DFT results

When B2 TiRu (under an applied pressure of 1.5 GPa) is calculated with DFT (PBE) (remark: without LO-TO splitting), the highest phonon wavenumber at q = 0 (without LO–TO splitting) is 222 cm^-1. We ran PBE+D3(BJ) on rhombohedral In₂SeS [R3m] (+0.75% equibiaxial strain in (0001)) (remark: without LO-TO splitting) and found that its highest phonon wavenumber at q = 0 (without LO–TO splitting) is 256 cm^-1. We ran PET-MAD-S 1.6 (machine-learned potential) on orthorhombic In₄GaSb₃As₂ [Imm2] (remark: without LO-TO splitting) and found that its highest phonon wavenumber at q = 0 (without LO–TO splitting) is 230 cm^-1. We ran MACE-MPA-0 (machine-learned potential) on Mg2STe [R3m] (remark: without LO-TO splitting) and found that its highest phonon wavenumber at q = 0 (without LO–TO splitting) is 307 cm^-1. When Sr2ZrTiO6 [I4/m] is calculated with r2SCAN meta-GGA (remark: without LO-TO splitting), the highest phonon wavenumber at q = 0 (without LO–TO splitting) is 820 cm^-1. In the lab, unstrained SiC (3-layer polytype, F-43m) shows a highest zone-centre phonon of 795 cm⁻¹ (Raman). When SiC [Amm2] (+2% biaxial strain in the (001) plane) is calculated with Tersoff (force field) (remark: doubtful: the result may have an error that comes from the set-up or the analysis; without LO-TO splitting), the highest phonon wavenumber at q = 0 (without LO–TO splitting) is 1589 cm^-1. We ran MACE-MPA-0 (machine-learned potential) on Sn2STe [P4/mmm] (remark: without LO-TO splitting) and found that its highest phonon wavenumber at q = 0 (without LO–TO splitting) is 110 cm^-1. We ran PET-OMat-S (machine-learned potential) on Ge8SiC [Imm2] (remark: without LO-TO splitting) and found that its highest phonon wavenumber at q = 0 (without LO–TO splitting) is 475 cm^-1. We ran DFT (PBEsol) on trigonal Cu₂GaScO₄ [P3̄m1] (remark: without LO-TO splitting) and found that its highest phonon wavenumber at q = 0 (without LO–TO splitting) is 744 cm^-1. We ran MACE-MPA-0 (machine-learned potential) on rhombohedral AgGaOS [R3m] (remark: without LO-TO splitting) and found that its highest phonon wavenumber at q = 0 (without LO–TO splitting) is 363 cm^-1. When unstrained HfO2 (P21/c) is measured, the highest zone-centre phonon is 773 cm⁻¹ (Raman scattering). We ran vdW-DF on anatase hafnium(IV) oxide [I4₁/amd] (-1% equibiaxial strain in (001)) (remark: without LO-TO splitting) and found that its highest phonon wavenumber at q = 0 (without LO–TO splitting) is 661 cm^-1. When tetragonal PbCdSSe [P4/mmm] is calculated with DFT (PBEsol) (remark: without LO-TO splitting), the highest phonon wavenumber at q = 0 (without LO–TO splitting) is 142 cm^-1. When a two-dimensional (2D) nanosheet of WTeSe (biaxial in-plane strain ε = +1.5%) is calculated with DFT (PBEsol) (remark: without LO-TO splitting), the highest phonon wavenumber at q = 0 (without LO–TO splitting) is 281 cm^-1. Experiment gives AgCl (Fm-3m) a highest zone-centre phonon of 105 cm⁻¹ (290 K, far-infrared reflection). We ran DFT (PBE) on B1 silver monochloride (remark: without LO-TO splitting) and found that its highest phonon wavenumber at q = 0 (without LO–TO splitting) is 95 cm^-1. In the lab, CuSbS2 (chalcostibite, Pnma) shows a highest zone-centre phonon of 335 cm⁻¹ (film, Raman). We ran DFT (PBEsol) on rhombohedral copper antimony disulphide [R3̄m] (remark: without LO-TO splitting) and found that its highest phonon wavenumber at q = 0 (without LO–TO splitting) is 266 cm^-1. Measurements on unstrained H2NiO2 (P-3m1) find a highest zone-centre phonon of 3634 cm⁻¹ (powder, FTIR spectroscopy). We ran r2SCAN+rVV10 on brucite-type H₂NiO₂ (+0.75% equibiaxial strain in (0001)) (remark: without LO-TO splitting) and found that its highest phonon wavenumber at q = 0 (without LO–TO splitting) is 3749 cm^-1. We ran PET-OMAD-S (machine-learned potential) on trigonal Al₆PAs₅ [P3m1] (remark: without LO-TO splitting) and found that its highest phonon wavenumber at q = 0 (without LO–TO splitting) is 434 cm^-1. When NbRu2Pt [Fm-3m] is calculated with DFT (PBEsol) (remark: without LO-TO splitting), the highest phonon wavenumber at q = 0 (without LO–TO splitting) is 149 cm^-1. When cubic tantalum monoboride [Fm3̄m] (in the TaC lattice) is calculated with r2SCAN meta-GGA (remark: without LO-TO splitting), the highest phonon wavenumber at q = 0 (without LO–TO splitting) is 662 cm^-1. When cubic Ba₇CaZr₈O₂₄ [Pm3̄m] is calculated with rigid-ion Morse (force field) (remark: without LO-TO splitting), the highest phonon wavenumber at q = 0 (without LO–TO splitting) is 943 cm^-1. Measurements on unstrained BP (zinc blende, F-43m) find a highest zone-centre phonon of 794 cm⁻¹ (300 K, Raman scattering). When cubic boron monophosphide (+0.75% equibiaxial strain in (001)) is calculated with GFN1-xTB (tight binding) (remark: without LO-TO splitting), the highest phonon wavenumber at q = 0 (without LO–TO splitting) is 775 cm^-1. When cubic Ni₂AgSn [Fm3̄m] is calculated with DFT (PBEsol) (remark: without LO-TO splitting), the highest phonon wavenumber at q = 0 (without LO–TO splitting) is 208 cm^-1. We ran BLYP on cubic Li₃Ag [Fm3̄m] (remark: without LO-TO splitting) and found that its highest phonon wavenumber at q = 0 (without LO–TO splitting) is 364 cm^-1. Measurements on ZrO2 (monoclinic, P21/c) find a highest zone-centre phonon of 757 cm⁻¹ (highest Raman-active mode, Raman spectroscopy). We ran DFT (PBEsol) on anatase-type ZrO2 [I41/amd] (remark: without LO-TO splitting) and found that its highest phonon wavenumber at q = 0 (without LO–TO splitting) is 616 cm^-1.